| Crystal | Symmetry | System | Functional | Remark | Result | experiment |
|---|---|---|---|---|---|---|
| AlHfZn₄ | P6/mmm, no. 191 | - | r2SCAN | - | theoretical bandgap energy 0.0 eV | - |
| KTaN₂ | I4̄2d, no. 122 | - | PBEsol | - | conduction-band effective mass 0.58 m_0 | - |
| MgY₂Zn | Fm3̄m, no. 225 | - | HISS | without LO-TO splitting | highest phonon wavenumber at q = 0 (without LO–TO splitting) 238 cm-1 | - |
| dinickel germanide (Ni₂Ge) | P6₃/mmc, no. 194 | -0.5% (112̄0) biaxial strain | PBEsol | - | minimum optical phonon frequency ω_min at the Γ point (imaginary modes negative) 93.48 cm-1 | - |
| dimanganese phosphide (Mn₂P) | P4/nmm, no. 129 | cell parameters taken from Mn₂As | optB88-vdW+SOC | - | N(E) within ~0.2 eV of E_F 1.039 states/eV per atom; largest atomic spin magnetic moment 3.478 μ_B; maximum absolute local orbital moment 0.021 μ_B | unstrained Mn2P (hexagonal, P-62m): ordered moment 1.68 μB (for Mn, 4.2 K, Mn II site) |
| Mg₃Zn₃S₂Se₂Te₂ | P1, no. 1 | - | HSE06 | - | theoretical bandgap energy 2.3 eV | - |
| calcium nitride fluoride (Ca₂NF) | R3̄m, no. 166 | - | PBEsol | - | isotropic shear modulus μ (Hill approximation) 45.81 GPa; Young's modulus E in the Hill approximation 113.7 GPa; single-crystal elastic constant C11 164.0 GPa; single-crystal elastic constant C12 42.91 GPa; single-crystal elastic constant C13 35.68 GPa | - |
| Sc₆Al₂BO | Fm3̄m, no. 225 | - | PBEsol | without LO-TO splitting | highest phonon wavenumber at q = 0 (without LO–TO splitting) 582 cm-1 | - |
| dihafnium sulfide (Hf₂S) | P6₃/mmc, no. 194 | +1.2% strain applied along the [112̄0] axis | optPBE-vdW | without LO-TO splitting | highest phonon wavenumber at q = 0 (without LO–TO splitting) 305 cm-1 | - |
| La₃In₂ | Immm, no. 71 | -3.6% equibiaxial strain in (010), other strain components zero | WC | - | theoretical bandgap energy 0.0 eV | - |
| Ta₂Ru₂IrCo₃ | C2/m, no. 12 | - | HSE06 | - | cell volume per atom 13 Å3/atom | - |
| V₅Al | P4/mmm, no. 123 | - | LDA | doubtful: it includes the strain energy of another functional's geometry | E_form -0.1 eV/atom | - |
| Mg₂SO | Cmmm, no. 65 | - | r2SCAN+D3(BJ)-ATM | - | theoretical minimum direct band gap 2.857 eV | - |
| Li₂GeSe₃ | Imm2, no. 44 | -1% (001) biaxial strain | HSE06 | - | cell volume per atom 23 Å3/atom | - |
| As | Cmce | - | rVV10 | - | cell volume per atom 25 Å3/atom | volume 22.43 Å³/atom (diffraction) |
| Sc3ZnAl2 | P4/mmm | -1.5% biaxial strain in the (110) plane | HSE06 | - | cell volume per atom 19 Å3/atom | - |